DFT results

GGA-PBE run on AlBiO₃ (space group Pmm2), under an applied pressure of 3 GPa (remark: doubtful) finished: density of electronic states g(E) within roughly 0.2 eV on either side of the Fermi level = 0.138 states/eV per atom
DFT-LDA run on ReWS₄ (space group P6̄m2) finished: density of electronic states g(E) within roughly 0.2 eV on either side of the Fermi level = 0.631 states/eV per atom
GGA-PBE run on Li3As (space group Pm-3m) finished: density of electronic states g(E) within roughly 0.2 eV on either side of the Fermi level = 0.466 states/eV per atom, Voigt–Reuss–Hill shear modulus = 19.35 GPa, modulus of elasticity (Hill average) = 49.16 GPa, elastic constant C11 = 53.93 GPa, elastic constant C12 = 26.54 GPa, elastic constant C44 = 24.39 GPa
GGA-PBE run on chromium(II) hydride (CrH₂) (space group Fm3̄m) (remark: not the ground state) finished: density of electronic states g(E) within roughly 0.2 eV on either side of the Fermi level = 0.560 states/eV per atom, average electron speed at the Fermi level = 3.304 10⁵ m/s, spin polarization near the Fermi level = 24.85 %, Voigt–Reuss–Hill shear modulus = 97.48 GPa, modulus of elasticity (Hill average) = 242.7 GPa, elastic constant C11 = 293.0 GPa
DFT-LDA run on Sn₆PAs₃ (space group R3̄m) (remark: doubtful) finished: density of electronic states g(E) within roughly 0.2 eV on either side of the Fermi level = 0.279 states/eV per atom
TPSS run on Pd₃Pt₃Fe₂ (space group P4mm), (001) biaxial strain, ε = +2.4% finished: density of electronic states g(E) within roughly 0.2 eV on either side of the Fermi level = 0.956 states/eV per atom, spin polarization near the Fermi level = -38.11 %, largest local spin magnetic moment μ_spin = 3.262 μ_B
GGA-PBE run on B2 nickel monoaluminide (space group Pm3̄m) finished: density of electronic states g(E) within roughly 0.2 eV on either side of the Fermi level = 0.420 states/eV per atom, average electron speed at the Fermi level = 7.333 10⁵ m/s
rev-vdW-DF2 run on hafnium disilicide (HfSi₂) (space group I4/mmm) finished: density of electronic states g(E) within roughly 0.2 eV on either side of the Fermi level = 0.692 states/eV per atom, average electron speed at the Fermi level = 5.399 10⁵ m/s, ΔE (vs. Cmcm phase) = 248.5 meV per atom
GGA-PBEsol run on D022 Ga₃Ta, (001) biaxial strain, ε = -1% finished: density of electronic states g(E) within roughly 0.2 eV on either side of the Fermi level = 0.187 states/eV per atom, elastic strain energy = 3.417 meV per atom, half-trace of the in-plane stress tensor (compression negative) = -3.570 GPa
LDA (VWN) run on AlCoAg₂ (space group P3m1), under an applied pressure of 2.5 GPa finished: density of electronic states g(E) within roughly 0.2 eV on either side of the Fermi level = 0.694 states/eV per atom, average electron speed at the Fermi level = 3.704 10⁵ m/s, spin polarization near the Fermi level = -39.68 %, largest local spin magnetic moment μ_spin = 1.107 μ_B
GGA-PBE run on L11 PtCo finished: density of electronic states g(E) within roughly 0.2 eV on either side of the Fermi level = 1.082 states/eV per atom, average electron speed at the Fermi level = 3.833 10⁵ m/s, spin polarization near the Fermi level = -66.33 %, largest local spin magnetic moment μ_spin = 1.895 μ_B; vs lab value: PtCo (CuAuI type, P4/mmm): ordered moment = 1.6 μB (for Co, ordered)
GGA-PBEsol run on SnAg₃ (space group Pm3̄m) finished: density of electronic states g(E) within roughly 0.2 eV on either side of the Fermi level = 0.293 states/eV per atom, average electron speed at the Fermi level = 11.73 10⁵ m/s, Voigt–Reuss–Hill shear modulus = 26.54 GPa, modulus of elasticity (Hill average) = 73.22 GPa, elastic constant C11 = 126.5 GPa, elastic constant C12 = 88.55 GPa; vs lab value: SnAg3 (Pmmn): Young's modulus = 75 GPa (nanoindentation)